{"compound": "intermetallic FeCoSn4", "space_group": "I422", "method": "PBEsol", "ΔHf [eV atom⁻¹]": -0.09}
{"compound": "palladium oxide (Pd3O8)", "space_group": "R-3", "system": "lattice parameters set to Ni3O8 values", "method": "HSE06", "calculated E_gap [eV]": 0.00}
{"compound": "BaAg2As2", "space_group": "I4/mmm", "system": "at 4 GPa", "expt.": "BaAg2As2 (I4/mmm) at ambient pressure: volume 23.02 Å³/atom (295 K, diffraction)", "method": "SevenNet-l3i5 (machine-learned potential)", "volume per atom [A^3/atom]": 22.7}
{"compound": "Sc2Ge2Se7", "space_group": "C2/m", "method": "MACE-MPA-0 (machine-learned potential)", "ΔHf [eV atom⁻¹]": -0.70}
{"compound": "yttrium scandium indium nitride (Y2ScInN4)", "space_group": "Cmmm", "method": "HSE06", "length of lattice vector a [Å]": 6.676, "cell length b [Å]": 9.484, "c lattice constant [Å]": 3.359, "density [g/cc]": 6.147, "⟨dNN⟩ [Å]": 2.328}
{"compound": "intermetallic Ru4IrCo", "space_group": "P3m1", "system": "-0.8% [11-20] uniaxial strain", "method": "BEEF-vdW", "volume per atom [A^3/atom]": 13.6}
{"compound": "C6H10Cl4N4Pt", "space_group": "P-1", "system": "at 1 GPa", "method": "r2SCAN+D3(BJ)", "remark": "doubtful", "directional harmonic mean hole mass ⟨1/mh*⟩⁻¹ [m0]": 3.897}
{"compound": "Co4Al3Si", "space_group": "R3", "method": "HSE06", "lowest Γ-point phonon frequency excluding acoustic modes (imaginary reported as negative) [cm^-1]": 162.7}